Simulation summary

PBE run on BiClTe (space group No. 186) finished: formation energy = -0.63 eV/atom; vs lab value: formation enthalpy = -165 kJ/mol (give or take 0.023, at 298 K, from vapour pressures)
AM05 run on alpha-CuN3 (remark: it relaxed far from the starting structure) finished: formation energy = 0.56 eV/atom; vs lab value: formation enthalpy = 281.2 kJ/mol, or 0.7286 eV/atom
r2SCAN run on Na2SO3 (space group P-3) finished: formation energy = -1.81 eV/atom; vs lab value: formation enthalpy = -260.6 kcal/mol (hexagonal)
optB86b-vdW run on defect pyrochlore AgO3Sb finished: formation energy = -1.05 eV/atom
SCAN run on L12 Pt3Sc finished: formation energy = -1.23 eV/atom; vs lab value: formation enthalpy = -380 kJ/mol
rev-vdW-DF2 run on Li2SO4·H2O (space group No. 4) finished: formation energy = -1.70 eV/atom; vs lab value: formation enthalpy = -1730 kJ/mol for Li2SO4(H2O) (monoclinic, 298 K)
r²SCAN+rVV10 run on KTP-type O5PRbTi finished: formation energy = -2.89 eV/atom
HSE06 run on AgAsSe2 (space group No. 166) finished: formation energy = -0.07 eV/atom; vs lab value: AgAsSe2 (phase not stated): formation enthalpy = -54.4 kJ/mol, or -0.141 eV/atom (298 K, EMF)
LAK run on Cl2Yb (space group No. 61) finished: formation energy = -2.69 eV/atom; vs lab value: formation enthalpy = -800 kJ/mol (298 K)
vdW-DF2 run on olivine-type LiNiO4P finished: formation energy = -2.04 eV/atom
PBE run on alpha-P2Zn3 (space group No. 137) finished: formation energy = -0.21 eV/atom; vs lab value: formation enthalpy = -0.3296 eV/atom (298 K, relative to white phosphorus)
PBE run on AsPr (space group No. 225) finished: formation energy = -1.51 eV/atom; vs lab value: formation enthalpy = -73.4 kcal/mol (NaCl structure)
PBEsol run on demicheleite-(Cl) (BiClS) finished: formation energy = -0.70 eV/atom; vs lab value: formation enthalpy = -0.717 eV per atom (give or take 0.023, at 298 K, from decomposition pressures)
PET-OMat (a learned potential that was trained on PBE), at its own relaxed structure and not DFT's run on orthorhombic BH4Li finished: formation energy = -0.33 eV/atom; vs lab value: formation enthalpy = -190.8 kJ/mol (298 K)
vdW-DF2 run on β-BH4K finished: formation energy = -0.51 eV/atom; vs lab value: BH4K (Fm-3m): formation enthalpy = -227.4 kJ/mol (298 K)
HSEsol run on YNiC2 (space group Amm2) finished: formation energy = -0.45 eV/atom
rev-vdW-DF2 run on orthorhombic FeTe2 finished: formation energy = -0.20 eV/atom; vs lab value: formation enthalpy = -17.3 kcal/mol (ε, 298 K)
r²SCAN-L run on TeI4 (space group I41/amd) finished: formation energy = -0.12 eV/atom; vs lab value: TeI4 (phase not stated): formation enthalpy = -42.16 kJ/mol (298.15 K, e.m.f.)
vdW-DF3-opt2 run on C14 Mn2Ta finished: formation energy = -0.27 eV/atom; vs lab value: formation enthalpy = -43.51 kJ/mol (C14 Laves, MgZn2-type, high-temperature direct synthesis calorimetry)
rVV10 run on m-LaO4V finished: formation energy = -3.23 eV/atom
rev-vdW-DF2 run on MnO3Si clinopyroxene finished: formation energy = -2.31 eV/atom; vs lab value: MnO3Si (P-1): formation enthalpy = -307.87 kcal/mol (298 K)
rVV10 run on cubic CoF3K finished: formation energy = -2.39 eV/atom
PBE+D3 run on karelianite (O3V2) finished: formation energy = -2.28 eV/atom; vs lab value: formation enthalpy = -1218.8 kJ/mol (hexagonal, 298 K)
rev-vdW-DF2 run on lillianite (Bi2Pb3S6) finished: formation energy = -0.51 eV/atom